DFT results

Calculations on LaCo₂Si (space group R3̄m) with SCAN yield a density of states within about 0.2 eV of the Fermi energy of 0.742 states/eV per atom and an average Fermi velocity of 2.775 10⁵ m/s.
With rev-vdW-DF2, we obtain for PbSiCSn (space group R3m) (in the GeSiCSn lattice) a density of states within about 0.2 eV of the Fermi energy of 0.326 states/eV per atom.
With PBEsol, we obtain for TaMoNi6 (space group P-6m2) (at 2.5 GPa) a density of states within about 0.2 eV of the Fermi energy of 0.680 states/eV per atom.
With r2SCAN, we obtain for TmFe₂In (space group Fm3̄m) a density of states within about 0.2 eV of the Fermi energy of 2.409 states/eV per atom, an average Fermi velocity of 1.296 10⁵ m/s, a spin polarization near the Fermi level of -79.52 % and a maximum spin magnetic moment on a single atom of 2.985 μ_B.
Calculations on ordered NiGe₀.₅Si₀.₅ (space group Pmm2) (uniaxial strain ∥ [100]: -1%) with PBEsol yield a density of states within about 0.2 eV of the Fermi energy of 0.319 states/eV per atom and an average Fermi velocity of 5.741 10⁵ m/s.
With r2SCAN, we obtain for Zr₃CN (space group R3c) a density of states within about 0.2 eV of the Fermi energy of 0.748 states/eV per atom.
Calculations on SnAl₂ (space group P3̄m1) with PBEsol yield a density of states within about 0.2 eV of the Fermi energy of 0.486 states/eV per atom and an average Fermi velocity of 13.42 10⁵ m/s.
With PBE, we obtain for umangite (Cu₃Se₂) a density of states within about 0.2 eV of the Fermi energy of 0.841 states/eV per atom.
Calculations on CuSn (space group P4/mmm) with PBE yield a density of states within about 0.2 eV of the Fermi energy of 0.385 states/eV per atom.
Experimentally, MnPtSn (F-43m) has an ordered moment of 3.52 μB (cubic half-Heusler, for Mn, 2 K, powder neutron diffraction). With r2SCAN, we obtain for half-Heusler MnPtSn (space group F-43m) a density of states within about 0.2 eV of the Fermi energy of 0.550 states/eV per atom, an average Fermi velocity of 6.767 10⁵ m/s, a spin polarization near the Fermi level of -22.76 % and a maximum spin magnetic moment on a single atom of 4.079 μ_B.
Calculations on TiO (space group Fm-3m) with PBE yield a density of states within about 0.2 eV of the Fermi energy of 0.645 states/eV per atom.
Calculations on VNbO₄ (space group I4̄m2) (+0.5% biaxial strain parallel to (001)) with PBE yield a density of states within about 0.2 eV of the Fermi energy of 0.578 states/eV per atom, a spin polarization near the Fermi level of 90.33 % and a maximum spin magnetic moment on a single atom of 1.638 μ_B.
With r2SCAN, we obtain for NaFeAs (space group P4/nmm) (remark: doubtful) a density of states within about 0.2 eV of the Fermi energy of 0.462 states/eV per atom.
Calculations on Fe₂PtNi (space group Pmm2) with WC yield a density of states within about 0.2 eV of the Fermi energy of 0.893 states/eV per atom, an average Fermi velocity of 2.928 10⁵ m/s, a spin polarization near the Fermi level of -46.46 % and a maximum spin magnetic moment on a single atom of 2.629 μ_B.
Calculations on Sc₂Ta₂Al₃ (space group P6/mmm) (-0.5% biaxial strain parallel to (0001)) with PBEsol yield a density of states within about 0.2 eV of the Fermi energy of 0.582 states/eV per atom, a strain energy Es of 0.917 meV atom⁻¹ and an average in-plane stress (tensile positive) of -1.459 GPa.
With rSCAN, we obtain for B1 LaS (at 3 gigapascals) a density of states within about 0.2 eV of the Fermi energy of 0.449 states/eV per atom and an average Fermi velocity of 8.835 10⁵ m/s.
With r2SCAN, we obtain for NbW2VSi5 (space group Cm) a density of states within about 0.2 eV of the Fermi energy of 0.272 states/eV per atom.
With vdW-DF-cx, we obtain for MnFeNi (space group P3m1) a density of states within about 0.2 eV of the Fermi energy of 1.321 states/eV per atom and an average Fermi velocity of 2.732 10⁵ m/s.
Calculations on TiFe3O6 (space group R3) with PW91 yield a density of states within about 0.2 eV of the Fermi energy of 0.519 states/eV per atom, a spin polarization near the Fermi level of -90.55 % and a maximum spin magnetic moment on a single atom of 3.661 μ_B.
Calculations on L21 CrFe₂Al with PBEsol yield a density of states within about 0.2 eV of the Fermi energy of 1.032 states/eV per atom, an average Fermi velocity of 1.243 10⁵ m/s, a spin polarization near the Fermi level of 82.64 %, a maximum spin magnetic moment on a single atom of 0.973 μ_B, a direction-averaged Drude plasma frequency of 2.271 eV and a product of resistivity and electron mean free path, averaged over directions of 15.04 10⁻¹⁶ Ω m².
Calculations on MnIrGa₂ (space group P4/mmm) (uniaxial strain ∥ [100]: +0.5%) with PBEsol yield a density of states within about 0.2 eV of the Fermi energy of 0.390 states/eV per atom, an average Fermi velocity of 5.570 10⁵ m/s, a spin polarization near the Fermi level of -12.29 %, a maximum spin magnetic moment on a single atom of 2.396 μ_B, a strain energy Es of 0.217 meV atom⁻¹ and an axial stress under uniaxial loading (tensile positive) of 0.983 GPa.
With LAK, we obtain for PtCuAl₄ (space group Cmmm) (at 12 gigapascals) a density of states within about 0.2 eV of the Fermi energy of 0.300 states/eV per atom.
With PBE, we obtain for AuAg₃ (space group Cmmm) ([010], [100] shear strain component = +3.6%) a density of states within about 0.2 eV of the Fermi energy of 0.292 states/eV per atom, a strain energy Es of 2.413 meV atom⁻¹ and a σ_shear of 1.377 GPa.
With PBE, we obtain for TiTaNbC₃ (space group I4mm) a density of states within about 0.2 eV of the Fermi energy of 0.336 states/eV per atom.